formula; space group; system; method; remark; result; experimental value
MoSSe; P63mc; -; PBE+D3(BJ); -; "density ρ 6.234 g/cm³; average nearest-neighbour interatomic distance 2.443 angstrom; a 3.210 angstrom; lattice parameter c 12.35 angstrom; average of the 6 shortest interatomic distances from the Mo site 2.463 angstrom"; -
CoSi2; P6/mmm, #191; -; DFT (PBEsol); -; "density ρ 5.212 g/cm³; average nearest-neighbour interatomic distance 2.417 angstrom; a 4.127 angstrom; lattice parameter c 2.486 angstrom; minimum pair distance r_min around Co sites 2.486 angstrom"; CoSi2 (cubic, Fm-3m): density = 4.954 g/cm³
WRe3O12; Pmm2, #25; -; rVV10; -; "density ρ 7.707 g/cm³; average nearest-neighbour interatomic distance 1.821 angstrom; a 3.777 angstrom; cell length b 3.797 angstrom; lattice parameter c 14.04 angstrom; average of the 5 shortest interatomic distances from the Re site 1.889 angstrom"; -
YZrFe4; F-43m, #216; -; DFT (PBEsol); -; "density ρ 7.674 g/cm³; average nearest-neighbour interatomic distance 2.628 angstrom; a 7.042 angstrom; average of the 16 shortest interatomic distances from the Zr site 2.951 angstrom"; -
CoCu2Sn; Pmmn, #59; -; DFT (PBEsol); -; "density ρ 9.636 g/cm³; average nearest-neighbour interatomic distance 2.556 angstrom; a 4.231 angstrom; cell length b 5.183 angstrom; lattice parameter c 4.789 angstrom; average of the 12 shortest interatomic distances from the Co site 2.653 angstrom"; -
SrMg; Pm-3m, #221; -; DFT (PBEsol); -; "density ρ 2.633 g/cm³; average nearest-neighbour interatomic distance 3.579 angstrom; a 4.133 angstrom; average of the 8 shortest interatomic distances from the Mg site 3.579 angstrom"; a = 3.9 Å (CsCl type)
ZrCoNiSi2; I-4m2, #119; -; DFT (PBEsol); -; "density ρ 6.619 g/cm³; average nearest-neighbour interatomic distance 2.365 angstrom; a 3.708 angstrom; lattice parameter c 9.674 angstrom; average of the 16 shortest interatomic distances from the Zr site 2.958 angstrom"; -
Y2InN3; P-3m1, #164; -; DFT-LDA; -; "density ρ 6.901 g/cm³; average nearest-neighbour interatomic distance 2.371 angstrom; a 3.380 angstrom; lattice parameter c 16.28 angstrom; average of the 6 shortest interatomic distances from the Y site 2.391 angstrom"; -
ilmenite-type MnTiO3; -; -; DFT (r2SCAN); not the ground state; "density ρ 4.635 g/cm³; average nearest-neighbour interatomic distance 1.930 angstrom; a 5.139 angstrom; lattice parameter c 14.17 angstrom; average of the 6 shortest interatomic distances from the Mn site 2.173 angstrom"; density = 4.55 g/cm³, a = 5.155, c = 14.18 Å (pyrophanite, ilmenite type, 298 K, X-ray diffraction)
spinel HgCr2S4; -; +0.5% axial strain in the [001] direction; DFT (PBEsol); -; "density ρ 5.464 g/cm³; average nearest-neighbour interatomic distance 2.400 angstrom; smallest first-neighbour distance of mercury 2.498 angstrom; longest center-to-vertex distance in the Hg coordination polyhedron 2.498 angstrom; strain averaged over the two transverse directions -0.194 %"; unstrained HgCr2S4 (spinel, Fd-3m): density = 5.32 g/cm³
Sc2AlN3; C2/m; -; DFT (PBE); -; "density ρ 4.163 g/cm³; average nearest-neighbour interatomic distance 2.153 angstrom; a 5.384 angstrom; cell length b 9.320 angstrom; lattice parameter c 5.363 angstrom; cell angle beta (conventional cell) 109.6 degrees"; -
MoReS2Se2; P3m1, #156; -; r2SCAN+rVV10; -; "density ρ 7.279 g/cm³; average nearest-neighbour interatomic distance 2.440 angstrom; a 3.245 angstrom; lattice parameter c 12.61 angstrom; average of the 6 shortest interatomic distances from the Mo site 2.470 angstrom"; -
NbTiSi4; F222, #22; -; DFT (PBEsol); -; "density ρ 4.958 g/cm³; average nearest-neighbour interatomic distance 2.538 angstrom; a 4.783 angstrom; cell length b 8.251 angstrom; lattice parameter c 8.592 angstrom; average of the 10 shortest interatomic distances from the Nb site 2.685 angstrom"; -
NaCd4As3; R-3m, #166; -; DFT (r2SCAN); -; "density ρ 5.894 g/cm³; average nearest-neighbour interatomic distance 2.742 angstrom; a 4.474 angstrom; lattice parameter c 34.00 angstrom; average of the 12 shortest interatomic distances from the Na site 3.351 angstrom"; a = 4.455, c = 33.681 Å (200 K, diffraction)
Co; Im-3m, #229; -; DFT (PBEsol); -; "density ρ 9.185 g/cm³; average nearest-neighbour interatomic distance 2.401 angstrom; a 2.772 angstrom; average of the 8 shortest interatomic distances from the Co site 2.401 angstrom"; "a = 2.827 Å (bcc); Co (P63/mmc): density = 8.71 g/cm³ (printed as specific gravity)"
AlGa5P6; Cm; -; DFT (PBEsol); -; "density ρ 3.851 g/cm³; average nearest-neighbour interatomic distance 2.356 angstrom; a 6.668 angstrom; cell length b 11.55 angstrom; lattice parameter c 6.668 angstrom; cell angle beta (conventional cell) 109.5 degrees"; -
AgGaSeTe; Fmmm, #69; -; DFT (PBEsol); -; "density ρ 6.932 g/cm³; average nearest-neighbour interatomic distance 2.634 angstrom; a 6.356 angstrom; cell length b 9.784 angstrom; lattice parameter c 11.84 angstrom; average of the 10 shortest interatomic distances from the Ag site 3.213 angstrom"; -
LiInSnSb2; P-4m2, #115; -; DFT (PBE); -; "density ρ 4.668 g/cm³; average nearest-neighbour interatomic distance 2.997 angstrom; a 4.722 angstrom; lattice parameter c 7.721 angstrom; average of the 4 shortest interatomic distances from the In site 3.144 angstrom"; -
TaSi3C2Ge2; P3m1, #156; -; rev-vdW-DF2; -; "density ρ 6.034 g/cm³; average nearest-neighbour interatomic distance 2.068 angstrom; a 3.135 angstrom; lattice parameter c 14.05 angstrom; d_avg (Ta site to first-shell neighbours) 2.314 angstrom"; -
Ge2Sb2S5; Cm; -; DFT (r2SCAN); -; "density ρ 4.068 g/cm³; average nearest-neighbour interatomic distance 2.452 angstrom; a 12.66 angstrom; cell length b 5.482 angstrom; lattice parameter c 8.946 angstrom; cell angle beta (conventional cell) 133.8 degrees"; -
NiSi; P63/mmc, #194; -; DFT (PBE); -; "density ρ 5.606 g/cm³; average nearest-neighbour interatomic distance 2.358 angstrom; a 3.510 angstrom; lattice parameter c 4.818 angstrom; minimum pair distance r_min around Ni sites 2.358 angstrom"; NiSi (orthorhombic, Pnma): density = 5.92 g/cm³ (theoretical density)
gamma-Fe2SiO4; Fd-3m; -3% biaxial strain in the (001) plane; DFT (PBE); -; "density ρ 4.969 g/cm³; average nearest-neighbour interatomic distance 1.771 angstrom; smallest first-neighbour distance of silicon 1.650 angstrom; longest center-to-vertex distance in the Si coordination polyhedron 1.650 angstrom; strain perpendicular to the (001) plane 3.000 %"; unstrained Fe2SiO4 (γ (spinel), Fd-3m): density = 4.849 g/cm³ (296 K, X-ray diffraction)
GeTiO4; F-43m, #216; -3% equibiaxial strain in (001); DFT (PBE); -; "density ρ 2.245 g/cm³; average nearest-neighbour interatomic distance 1.753 angstrom; smallest first-neighbour distance of titanium 1.800 angstrom; longest center-to-vertex distance in the Ti coordination polyhedron 1.800 angstrom; strain perpendicular to the (001) plane 4.488 %"; -
In2S3; R-3, #148; -; DFT (PBE); -; "density ρ 4.529 g/cm³; average nearest-neighbour interatomic distance 2.618 angstrom; a 6.625 angstrom; lattice parameter c 18.86 angstrom; average of the 6 shortest interatomic distances from the In site 2.663 angstrom"; In2S3 (β, I41/amd): density = 4.613 g/cm³ (single crystal)
NbSeTe; P-6m2, #187; -; PBE+D3(BJ); -; "density ρ 7.160 g/cm³; average nearest-neighbour interatomic distance 2.694 angstrom; a 3.494 angstrom; lattice parameter c 13.13 angstrom; average of the 6 shortest interatomic distances from the Nb site 2.694 angstrom"; -
Li6CaCl8; Fm-3m, #225; -; DFT (PBEsol); -; "density ρ 2.180 g/cm³; average nearest-neighbour interatomic distance 2.595 angstrom; a 10.36 angstrom; average of the 6 shortest interatomic distances from the Ca site 2.645 angstrom"; -
HfNiSi4; P2/c, #13; P = 9 GPa; DFT (PBEsol); -; "density ρ 7.344 g/cm³; average nearest-neighbour interatomic distance 2.456 angstrom; smallest first-neighbour distance of nickel 2.354 angstrom; longest center-to-vertex distance in the Ni coordination polyhedron 2.592 angstrom; volumetric strain -9.909 %"; -
Mn2BiAs; P-6m2; -; DFT (PBEsol); -; "density ρ 9.012 g/cm³; average nearest-neighbour interatomic distance 2.581 angstrom; a 3.790 angstrom; lattice parameter c 5.834 angstrom; average of the 6 shortest interatomic distances from the Bi site 2.742 angstrom"; -
ordered IrCl1.5Br1.5; Pm, #6; -; PBE+D3(BJ); -; "density ρ 5.754 g/cm³; average nearest-neighbour interatomic distance 2.419 angstrom; a 6.207 angstrom; cell length b 6.336 angstrom; lattice parameter c 10.72 angstrom; cell angle beta (conventional cell) 90.93 degrees"; -
Cs2SnF6; Fm-3m, #225; -; DFT (PBEsol); -; "density ρ 4.346 g/cm³; average nearest-neighbour interatomic distance 2.264 angstrom; a 9.134 angstrom; average of the 6 shortest interatomic distances from the Sn site 1.985 angstrom"; -
Ti3SiC4; P-43m, #215; -; DFT (PBEsol); -; "density ρ 3.725 g/cm³; average nearest-neighbour interatomic distance 1.956 angstrom; a 4.610 angstrom; average of the 4 shortest interatomic distances from the Ti site 2.025 angstrom"; -
SiIn; I-4m2; -; DFT (PBE); -; "density ρ 5.487 g/cm³; average nearest-neighbour interatomic distance 2.794 angstrom; a 5.385 angstrom; lattice parameter c 2.983 angstrom; average of the 6 shortest interatomic distances from the In site 2.857 angstrom"; -